First-principles data

crystal  space group  system  functional  volume [Å³/atom]  expt.
MgMnP  No. 129  -  PBEsol  14  -
TiSeTe  No. 164  -  r²SCAN+rVV10  25  -
Mg3SnSe4  No. 121  -  PBEsol  29  -
Mn2CoGa  No. 216  +1.2% biaxial strain in the (001) plane  rSCAN  13  -
Cd2Hg3Te5  No. 160  -2% biaxial strain in the (0001) plane  r²SCAN  35  -
NbMo2  No. 227  -  SevenNet-0 (machine-learned potential)  17  -
I4Br3F  No. 44  -  HSE06+D3(BJ)  34  -
SrCO3  P21/m  -  MACE-MPA-0 (machine-learned potential)  14  SrCO3 (Pnma): volume = 12.84 Å³/atom (diffraction)
Ga5NAs4  No. 119  -  r²SCAN  20  -
Ba3SrHf4O12  No. 38  -  PET-MAD-S 1.6 (machine-learned potential)  14  -
HfZr3SSe7  No. 156  -  rVV10  26  -
La2PtTe  No. 166  -  PBEsol  30  -
Y2SiTe  P4/mmm  -  r²SCAN  27  -
HfIrCu  No. 63  -2.25% biaxial strain in the (010) plane  r²SCAN  16  -
hcp Ga  -  -  r²SCAN  18  Ga (Cmcm): volume = 18.63 Å³/atom (220 K, diffraction)
Li2MgBr2Cl2  No. 65  -  r²SCAN+D3(BJ)-ATM  21  -